crystal; space group; case; expt.; method; remark; result
Zn₂LaAs₂; #164; -; -; DFT (PBEsol); -; volume per atom 21.3 Å³/atom
TiNb₂GaC₃; #160; -; -; optB86b-vdW; -; electronic DOS in a window of about ±0.2 eV centered on the Fermi energy 0.646 states/eV per atom
Ba2LuAsO6; Fm-3m; -; -; DFT (r2SCAN); -; "unit-cell parameter a 8.133 Å; ρ_calc 7.660 g/cm³; nearest-neighbor distance averaged over all atoms 2.102 Å; mean separation ⟨d⟩ between barium and its 12 closest neighbors 2.881 Å"
Au₃ZnAl₂; #123; on the lattice of Ni3ZnAl2; -; r2SCAN+rVV10; -; electronic DOS in a window of about ±0.2 eV centered on the Fermi energy 0.175 states/eV per atom
Nb₂S₅; #15; -; -; vdW-DF2; -; CBM effective mass 0.24 m_0
Sr₂Ca₄TeSeS₄; #5; -; -; PET-MAD-S 1.6 (machine-learned potential); -; "Hill-averaged shear modulus GH 33.76 GPa; aggregate Young's modulus Y (VRH) 83.01 GPa; maximum zone-centre phonon frequency ω_max of the modelled cell 246.7 cm^-1; formation energy referenced to the C2 phases of Sr₂Ca₄TeSe₅ and Sr₂Ca₄TeS₅ 3.616 meV atom⁻¹; Hill-averaged Poisson ratio 0.229; longitudinal sound speed in the polycrystalline material 5.252 km/s"
ordered Zn₁.₅Cd₀.₅OS; #5; -; -; DFT (PBEsol); -; volume per atom 16.1 Å³/atom
TiAu₂; #139; +2.4% uniaxial strain along [100]; -; DFT (PBEsol); without LO-TO splitting; highest Γ-point phonon frequency 227 cm^-1
TaAu₃; #187; -; -; PBEsol+SOC; -; "electronic DOS in a window of about ±0.2 eV centered on the Fermi energy 0.457 states/eV per atom; ⟨vF⟩ 5.839 10⁵ m/s; ΔE (vs. P4/mmm phase) 64.79 meV atom⁻¹"
FePb₂; #136; -; -; AM05+SOC; not the ground state; "electronic DOS in a window of about ±0.2 eV centered on the Fermi energy 1.248 states/eV per atom; maximum atom-resolved spin moment 1.919 Bohr magnetons; max. abs. orbital moment on a single atom 0.200 Bohr magnetons"
LaPdGa₂Si; #107; -; -; TM; -; volume per atom 18.9 Å³/atom
Bi3SbTe4I4; P3m1; -; -; HSE06+D3(BJ); -; calculated bandgap 1.42 eV
Cu4SnSb; P4/mmm; -; -; DFT (r2SCAN); -; volume per atom 16.0 Å³/atom
SrGaAlTe₄; #125; -; -; hybrid DFT (HSE06); -; calculated bandgap 1.64 eV
YScAu; #107; -; -; DFT (PBEsol); -; "product of resistivity and electron mean free path, averaged over directions 12.04 10⁻¹⁶ Ω m²; basal-plane ρλ 11.44 10⁻¹⁶ Ω m²; out-of-plane (c-axis) ρλ product 13.46 10⁻¹⁶ Ω m²; Hill-averaged Poisson ratio 0.336; longitudinal sound speed in the polycrystalline material 3.544 km/s; S-wave velocity of the polycrystalline material 1.763 km/s"
zinc-blende BP; F-43m; -; volume 11.77 Å³/atom (diffraction); hybrid DFT (HSE06); -; volume per atom 11.6 Å³/atom
TiTaAl₆; #123; -; -; vdW-DF-cx; doubtful: it includes the strain energy of another functional's geometry; formation energy from the elements -0.37 eV per atom
ordered GaP₀.₂As₀.₆Sb₀.₂; #160; -; -; DFT (r2SCAN); -; "ρ_calc 5.152 g/cm³; nearest-neighbor distance averaged over all atoms 2.445 Å; unit-cell parameter a 4.044 Å; c-axis length 49.58 Å; average nearest-neighbor distance at the 4-coordinate Ga site 2.479 Å"
ordered Mg₀.₅Zn₀.₅S₀.₇₅Te₀.₂₅; #38; -2.4% uniaxial strain along [010]; -; DFT (PBEsol); -; "E_strain 2.750 meV atom⁻¹; uniaxial stress (tension positive) -1.600 GPa"
MgLa2Zn3Al4; P-4m2; -; -; hybrid DFT (HSE06); -; formation energy from the elements -0.43 eV per atom
Ga₂SiSe; #122; -; -; PBEsol+D3(BJ); -; formation energy from the elements -0.18 eV per atom
ordered Hf₀.₅Zr₀.₅Si₂C₃; #8; -; -; PET-MAD-S 1.6 (machine-learned potential); without LO-TO splitting; highest Γ-point phonon frequency 813 cm^-1
Cs₂Hg₃Zr₂S₈; #2; -; -; DFT (r2SCAN); -; minimum optical phonon frequency ω_min at the Γ point (imaginary modes negative) 13.85 cm^-1
Mg₂NCl; #194; -; -; hybrid DFT (HSE06); -; calculated direct gap Eg,dir 3.684 eV